Computed values

Task: estimate the HSE06 result for Be(NH3)4Cl2 (Pna21).
Answer: calculated bandgap energy 6.32 eV

Q: What does HSE06 give for tetragonal strontium lanthanum manganese oxide Sr₂LaMn₂O₇ (I4mm, tetragonal)?
A: The calculated bandgap energy is 0.00 eV.

Q: What does HSE06 give for monoclinic Ge₂Na₄PbSe₆ (C2, monoclinic)?
A: The calculated bandgap energy is 2.18 eV.

Task: estimate the HSE06 result for SnTeSe3 (P63mc).
Answer: calculated bandgap energy 0.05 eV

Q: What does HSE06 give for orthorhombic rubidium aluminum phosphide Rb₃AlP₂ (Ibam, orthorhombic)?
A: The calculated bandgap energy is 1.29 eV.

Task: estimate the r²SCAN result for tetragonal bismuth magnesium oxide Bi₂MgO₄ (P4₂/mbc, tetragonal).
Answer: calculated bandgap energy 2.79 eV

Task: estimate the r²SCAN+U result for rhombohedral rubidium indium neptunium chloride RbIn₂NpCl₆ (R3, rhombohedral).
Answer: calculated bandgap energy 2.83 eV

Task: estimate the r²SCAN result for monoclinic lithium barium plutonium oxide LiBa₄Pu₃O₁₂ (C2/m, monoclinic).
Answer: calculated bandgap energy 0.90 eV

Q: What does HSE06 give for monoclinic barium cerium uranium phosphide Ba₃Ce₂UP₆ (C2/m, monoclinic)?
A: The calculated bandgap energy is 0.00 eV.

Q: What does HSE06 give for rhombohedral barium gold germanide BaAu₆Ge (R3̄m, rhombohedral)?
A: The calculated bandgap energy is 0.00 eV.

Task: estimate the HSE06 result for monoclinic Cl₂O₇Sm₂Ta₂ (C2/m, monoclinic) (remark: 4f levels left out).
Answer: calculated bandgap energy 4.67 eV

Q: What does HSE06 give for tetragonal Br₂F₄HfRb₂ (I4/mmm, tetragonal)?
A: The calculated bandgap energy is 6.73 eV.

Task: estimate the HSE06 result for monoclinic Cl₇STa₃ (Cm, monoclinic).
Answer: calculated bandgap energy 1.73 eV

Q: What does r²SCAN+rVV10 give for Fr2PBr5 (I4mm)?
A: The calculated bandgap energy is 2.54 eV.

Task: estimate the r²SCAN result for orthorhombic K₂ZrSi₃O₉·H₂O (P2₁2₁2₁, orthorhombic).
Answer: calculated bandgap energy 5.73 eV

Q: What does r²SCAN+U give for monoclinic lanthanum nickel oxide LaNi₂O₄ (C2/c, monoclinic)?
A: The calculated bandgap energy is 0.89 eV.

Q: What does r²SCAN give for Sr2Pt5Ge4 (Fmmm)?
A: The calculated bandgap energy is 0.00 eV.

Q: What does r²SCAN+U give for rhombohedral lead zinc iron oxide Pb₂ZnFeO₆ (R3, rhombohedral)?
A: The calculated bandgap energy is 0.00 eV.

Task: estimate the HSE06 result for rhombohedral indium gallium chromium chloride In₂GaCrCl₆ (R3̄, rhombohedral).
Answer: calculated bandgap energy 2.50 eV

Q: What does GW (G₀W₀@r²SCAN) give for monoclinic rubidium gold chloride RbAuCl₄ (C2/c, monoclinic)?
A: The calculated bandgap energy is 4.31 eV.
Experimentally, it has an optical gap of 2.37 eV (layered ABX4 type, monoclinic, powder absorption spectroscopy).

Task: estimate the HSE06 result for trigonal bismuth gallium tungsten oxide BiGaWO₆ (P3̄1c, trigonal).
Answer: calculated bandgap energy 2.57 eV

Q: What does HSE06 give for CrHf3S6 (R-3)?
A: The calculated bandgap energy is 0.00 eV.

Q: What does HSE06 give for monoclinic ordered Ba₀.₅Ca₀.₅LaTe₂ (P2/m, monoclinic)?
A: The calculated bandgap energy is 0.00 eV.

Q: What does r²SCAN give for NaPuO3 (Pnma)?
A: The calculated bandgap energy is 0.63 eV.